We ran HSE06 on Li2InAlSeS3 (P1) (-1.6% biaxial strain in the (001) plane) and found that its calculated min. direct gap is 3.771 eV, its strain energy Es is 1.588 meV atom⁻¹ and its mean in-plane stress σ∥ (positive = tensile) is -0.737 GPa.
When RbTlHfF6 (P312, No. 149) is calculated with LDA, the CBM effective mass is 1.23 m_e.
When V2Nb2CN3 (Pmm2) is calculated with optB88-vdW, the density of states within about 0.2 eV of the Fermi energy is 0.512 states/eV per atom.
When Al4CO4 (aluminum tetraoxycarbide) (Cmc21, No. 36) is calculated with PBEsol, the lowest optical-branch frequency at the BZ center (negative for an imaginary mode) is 150.5 1/cm, the mean high-frequency relative permittivity is 3.359 and the long-wavelength index of refraction (isotropic average) is 1.833. Experiment gives Al4CO4 (orthorhombic) a refractive index of 2.01 (at 589 nm, greatest principal value).
We ran PBEsol on In2Al2AsP3 (P3m1, No. 156) and found that its formation energy per atom is -0.34 eV/atom.
When Hg2Cd2SeTe3 (Amm2, No. 38) is calculated with r2SCAN (remark: without LO-TO splitting), the highest phonon wavenumber at q = 0 (without LO–TO splitting) is 167 1/cm.
We ran rVV10 on TaNb6VSe4 (I4mm, No. 107) and found that its bulk modulus K is 75 GPa.
When HfTi5Mo2Ga4 (C2/m, No. 12) (under biaxial strain of +2.4% in the (001) plane) is calculated with PBEsol, the density of states within about 0.4 eV of the Fermi energy is 0.636 states/eV per atom, the strain energy Es is 14.34 meV atom⁻¹ and the mean in-plane stress σ∥ (positive = tensile) is 5.793 GPa.
We ran r2SCAN on Cs3PS3 (R3m, No. 160) (+1.5% uniaxial strain parallel to [1-100]) (remark: without LO-TO splitting) and found that its highest phonon wavenumber at q = 0 (without LO–TO splitting) is 446 1/cm.
When Fr2KYBr6 (Fm-3m, No. 225) is calculated with r2SCAN+SOC, the atomic volume is 41.1 Å3/atom.
When HfW4VN6 (P3m1, No. 156) (fixed HfTi4VN6 cell) is calculated with HSE06, the calculated E_gap is 0.00 eV.
When NbSiBi (P4/nmm, No. 129) is calculated with PBEsol, the calculated E_gap is 0.00 eV.
When BaCa2P2 (P-3m1) (+1.5% uniaxial strain along [11-20]) is calculated with r2SCAN (remark: without LO-TO splitting), the highest phonon wavenumber at q = 0 (without LO–TO splitting) is 245 1/cm.
We ran r2SCAN on YLuCu2Te4 (P2/m, No. 10) and found that its atomic volume is 27.8 Å3/atom.
When SiSn (P-6m2) (at 1 GPa) is calculated with GFN1-xTB (tight binding), the atomic volume is 26.9 Å3/atom.
When CaAu2Si2 (I4/mmm) is calculated with r2SCAN, the lowest optical-branch frequency at the BZ center (negative for an imaginary mode) is 45.60 1/cm.
When ZrTiSb2O (C2/m) is calculated with HSE06, the density of states within about 0.2 eV of the Fermi energy is 0.231 states/eV per atom.
We ran r2SCAN on Na2MoO2Se2 (C2/c, No. 15) and found that its atomic volume is 22.9 Å3/atom.
We ran PBEsol+D3(BJ) on Li2ZnGeTe4 (I-4, No. 82) and found that its calculated E_gap is 1.02 eV.
We ran r2SCAN+rVV10 on TiReS3Se (P3m1) and found that its net magnetization is 0.13 μ_B/atom.
When InGaAl2Sb4 (Amm2, No. 38) is calculated with r2SCAN, the theoretical density is 4.909 g/cm3, the average distance from each atom to its closest neighbor is 2.685 angstrom, the cell parameter a is 4.429 angstrom, the cell parameter along the b axis is 8.866 angstrom, the cell parameter along the c axis is 12.50 angstrom and the mean Sb-site bond distance (CN = 4) is 2.712 angstrom.
When In3Al2P4N (R3m) is calculated with GFN1-xTB (tight binding), the lowest optical-branch frequency at the BZ center (negative for an imaginary mode) is 33.71 1/cm.
When Cd4MgS4Se (R3m) (+2.4% biaxial strain in the (11-20) plane) is calculated with PBEsol (remark: doubtful), the low-frequency dielectric constant is 9.8.
We ran HSE06+D3(BJ) on PdTe2 (palladium ditelluride) (P-3m1, No. 164) and found that its atomic volume is 22.8 Å3/atom. Experiment gives it a volume of 23.90 Å³/atom (113 K, diffraction).